{"formula": "GdSnTaO6", "sg": "Pna21", "xc": "DFT-r2SCAN", "volume [Å³ per atom]": 12.6}
{"formula": "CaPd4Au8", "sg": "I4/mmm, No. 139", "xc": "DFT-r2SCAN", "elongation of the equilibrium shape": 1, "flatness of the equilibrium shape": 1.11, "share of the equilibrium shape on its main form of face [%]": 40, "mean surface energy of the equilibrium shape [J/m²]": 1.07, "formation energy of a 5 nm particle [eV per atom]": -0.109, "sphericity of the equilibrium shape": 0.95}
{"formula": "AlV(P2O7)2", "sg": "P-1, No. 2", "xc": "r2SCAN+rVV10", "energy above competing phases [meV/atom]": 26}
{"formula": "CuNbF8", "sg": "P-1, No. 2", "xc": "r2SCAN+rVV10", "formation energy [eV per atom]": -2.55}
{"formula": "Sc2Fe3Co", "sg": "P6_3/mmc, No. 194", "case": "(0001) slab", "xc": "DFT-r2SCAN", "work function [eV]": 3.01}
{"formula": "Ta14W6AsS39", "sg": "Pm, No. 6", "xc": "r2SCAN+rVV10", "shear modulus [GPa]": 36, "Young's modulus [GPa]": 88}
{"formula": "Mg2Zn", "sg": "Ibam, No. 72", "case": "(121) slab", "xc": "DFT-r2SCAN", "work function [eV]": 3.78}
{"formula": "Zr3W2Si3C", "sg": "P6_3/mcm, No. 193", "case": "(11-20) slab", "xc": "DFT-r2SCAN", "work function [eV]": 4.32}
{"formula": "Zr2Al5Ge", "sg": "Cmmm", "xc": "DFT-r2SCAN", "mean energy of a set of vacancies [eV]": 1.94}
{"formula": "Ni4Re2O11", "sg": "P321, No. 150", "xc": "r2SCAN+U+rVV10", "magnetic moment [μB per atom]": 0.00}
{"formula": "monoclinic copper(II) oxide", "sg": "C2/c, No. 15", "xc": "r2SCAN+U", "volume [Å³ per atom]": 10.6, "experiment": "volume 10.13 Å³/atom (diffraction)"}
{"formula": "TiV47Ga15BC16", "sg": "P1, No. 1", "xc": "DFT-r2SCAN", "density [g/cm³]": 6.43, "states at Fermi level [per eV per atom]": 0.55}